{"formula": "CrPdNi4", "sg": "F-43m", "case": "on the lattice of WPdNi4", "xc": "HSE06", "magnetic moment [μB/atom]": 1.17}
{"formula": "L10 CoPt", "sg": "P4/mmm, #123", "case": "under uniaxial strain of +1.2% in the [110] direction", "xc": "r²SCAN", "magnetic moment [μB/atom]": 1.22, "expt.": "unstrained CoPt (P4/mmm): net moment 1.2 μB/atom"}
{"formula": "FeGa2Se4", "sg": "P-42m", "xc": "GGA-PBEsol", "remark": "not the ground state", "magnetic moment [μB/atom]": 0.57}
{"formula": "CrNiO3", "sg": "R-3", "xc": "HSE06", "magnetic moment [μB/atom]": 0.00}
{"formula": "Cs2Ni2CoS4", "sg": "Fmmm, #69", "xc": "r²SCAN", "magnetic moment [μB/atom]": 0.11}
{"formula": "CuCrO2", "sg": "Cmcm", "case": "at 6 GPa", "xc": "r²SCAN", "magnetic moment [μB/atom]": 0.00}
{"formula": "HfVSe4", "sg": "P2/m, #10", "xc": "r²SCAN+D3(BJ)", "magnetic moment [μB/atom]": 0.19}
{"formula": "CaMn2NP", "sg": "Cmcm, #63", "xc": "GGA-PBEsol", "magnetic moment [μB/atom]": 0.38}
{"formula": "Ca2VI6", "sg": "P-31m, #162", "xc": "LDA", "magnetic moment [μB/atom]": 0.33}
{"formula": "CaReF6", "sg": "R-3, #148", "case": "+2% (11-20) biaxial strain", "xc": "PBEsol+SOC", "magnetic moment [μB/atom]": 0.36}
{"formula": "Y2VAu3", "sg": "R-3m, #166", "xc": "LDA", "magnetic moment [μB/atom]": 0.51}
{"formula": "TmBi2S4Br", "sg": "P4/mmm", "xc": "mBEEF", "magnetic moment [μB/atom]": 0.22}
{"formula": "MgVO2", "sg": "C2/m", "case": "-1% uniaxial strain along [100]", "xc": "r²SCAN", "magnetic moment [μB/atom]": 0.00}
{"formula": "YMoSi", "sg": "P4/nmm, #129", "xc": "r²SCAN", "magnetic moment [μB/atom]": 0.14}
{"formula": "VSb4", "sg": "C2/c, #15", "xc": "r²SCAN", "remark": "doubtful: it relaxed to a cell whose proportions differ from the given one's by over 8%", "magnetic moment [μB/atom]": 0.58}
{"formula": "Mn2GaBi3", "sg": "P-4m2", "xc": "r²SCAN", "magnetic moment [μB/atom]": 1.23}
{"formula": "MgScMn2Al", "sg": "I-4m2, #119", "xc": "r²SCAN", "magnetic moment [μB/atom]": 0.83}
{"formula": "Rb2MnSnS4", "sg": "I-42m, #121", "xc": "N12", "magnetic moment [μB/atom]": 0.00}
{"formula": "Fr2Mn2BrCl5", "sg": "Amm2, #38", "case": "under uniaxial strain of +1.6% in the [100] direction", "xc": "RS-DDH", "remark": "not the ground state", "magnetic moment [μB/atom]": 1.00}
{"formula": "OsHBr6", "sg": "C2/m, #12", "case": "external pressure of 2 GPa", "xc": "mBEEF", "magnetic moment [μB/atom]": 0.00}
{"formula": "Co2AlNi2", "sg": "C2/m", "xc": "PBEsol+SOC", "magnetic moment [μB/atom]": 0.63}
{"formula": "Co7Cu", "sg": "Fm-3m, #225", "xc": "r²SCAN+rVV10", "magnetic moment [μB/atom]": 1.62}
{"formula": "HfRu2Cd", "sg": "P4/mmm, #123", "xc": "LDA", "magnetic moment [μB/atom]": 0.00}
{"formula": "VSe", "sg": "P6_3/mmc, #194", "case": "under uniaxial strain of +2% in the [0001] direction, other dimensions fixed", "xc": "SCAN", "remark": "not the ground state", "magnetic moment [μB/atom]": 1.50}
{"formula": "eta-Mn3N2", "case": "+3% (001) biaxial strain", "xc": "TM", "magnetic moment [μB/atom]": 0.00}
{"formula": "L10 FePt", "case": "external pressure of 12 GPa", "xc": "OFR2", "magnetic moment [μB/atom]": 1.61, "expt.": "FePt (P4/mmm) at ambient pressure: net moment 1.7 μB/atom"}
{"formula": "CrCuSe4", "sg": "P2/m, #10", "case": "in the CrAuSe4 lattice", "xc": "PBEsol+SOC", "magnetic moment [μB/atom]": 0.00}
{"formula": "MoFe2Si", "sg": "I4/mmm, #139", "xc": "r²SCAN", "magnetic moment [μB/atom]": 0.48}
{"formula": "TiNbMo2O6", "sg": "R3, #146", "xc": "LDA", "magnetic moment [μB/atom]": 0.09}
{"formula": "TmAgSe2", "sg": "P-42_1m, #113", "xc": "HISS", "magnetic moment [μB/atom]": 0.50}
{"formula": "NiAs-type CrTe", "sg": "P63/mmc", "xc": "MS-PBEl", "magnetic moment [μB/atom]": 2.00, "expt.": "saturation moment per atom 1.25 μB"}
{"formula": "BaCo2F6", "sg": "P-31m", "case": "+2.4% uniaxial strain along [11-20]", "xc": "r²SCAN", "magnetic moment [μB/atom]": 0.67}